Formula; Space group; System; Functional; Result; measured
orthorhombic TaTiLaO₆; No. 33; -2.25% biaxial strain parallel to (001); PBE; "a 10.85 angstrom; b 5.352 angstrom; c lattice constant 7.756 angstrom; density 6.839 g/cc; mean nearest-neighbour (NN) spacing 1.964 angstrom; shortest O–neighbor distance in the first coordination shell 1.860 angstrom"; -
trigonal ordered Mg₀.₅Zn₀.₅Se; No. 156; +1.6% biaxial strain parallel to (0001); PBEsol; "a 4.146 angstrom; c lattice constant 6.623 angstrom; density 4.170 g/cc; mean nearest-neighbour (NN) spacing 2.485 angstrom; shortest Mg–neighbor distance in the first coordination shell 2.542 angstrom; longest Mg–neighbour distance in the first coordination sphere 2.585 angstrom"; -
hexagonal NbBiSe₄; No. 187; -; PBE+D3(BJ); "a 3.567 angstrom; c lattice constant 13.08 angstrom; density 7.114 g/cc; mean nearest-neighbour (NN) spacing 2.755 angstrom"; -
rhombohedral ordered Si₀.₅Ge₀.₄Sn₀.₁; No. 160; +0.8% biaxial strain parallel to (0001); PBE; "a 4.051 angstrom; c lattice constant 49.33 angstrom; density 3.906 g/cc; mean nearest-neighbour (NN) spacing 2.435 angstrom; shortest Si–neighbor distance in the first coordination shell 2.368 angstrom; longest Si–neighbour distance in the first coordination sphere 2.463 angstrom"; -
β-Li2SO4; P21/c; -3% uniaxial strain along [010]; PBE; "a 8.627 angstrom; b 4.858 angstrom; c lattice constant 8.440 angstrom; density 2.171 g/cc; mean nearest-neighbour (NN) spacing 1.619 angstrom; shortest O–neighbor distance in the first coordination shell 1.488 angstrom"; "Li2SO4 (P21/c): a = 8.474 Å (diffraction, on the paper's own axes); unstrained Li2SO4 (P21/c): density = 2.22 g/cm³ (298 K)"
tetragonal Ti₂ZrSr₃O₉; No. 123; -; PBE; "a 4.034 angstrom; c lattice constant 12.01 angstrom; density 5.044 g/cc; mean nearest-neighbour (NN) spacing 2.144 angstrom"; -
hexagonal BiInCu₄; No. 187; -; r2SCAN; "a 4.516 angstrom; c lattice constant 5.662 angstrom; density 9.598 g/cc; mean nearest-neighbour (NN) spacing 2.554 angstrom; shortest In–neighbor distance in the first coordination shell 2.607 angstrom; longest In–neighbour distance in the first coordination sphere 2.880 angstrom"; -
orthorhombic Fe₂YGdO₆; No. 26; -; PBE+U; "a 7.730 angstrom; b 5.357 angstrom; c lattice constant 5.649 angstrom"; -
trigonal FeRbS₂O₈; No. 164; -; PBE+U; "a 5.180 angstrom; c lattice constant 8.260 angstrom"; -
trigonal Bi₂SrO₆; No. 162; -; PBEsol; "a 5.568 angstrom; c lattice constant 5.346 angstrom; density 6.960 g/cc; mean nearest-neighbour (NN) spacing 2.165 angstrom"; a = 5.541, c = 5.34 Å (diffraction)
monoclinic ordered W₀.₈Mo₀.₂N; No. 8; -; PBE; "a 12.61 angstrom; b 2.871 angstrom; c lattice constant 5.765 angstrom; density 14.46 g/cc; mean nearest-neighbour (NN) spacing 2.178 angstrom; conventional unit cell angle β 97.11 °"; -
Si; I-43m; -; PBE; "a 10.10 angstrom; density 2.082 g/cc; mean nearest-neighbour (NN) spacing 2.357 angstrom; shortest interatomic distance involving Si 2.351 angstrom"; Si (phase not stated): density = 2.33 g/cm³ (p+ diffused layer)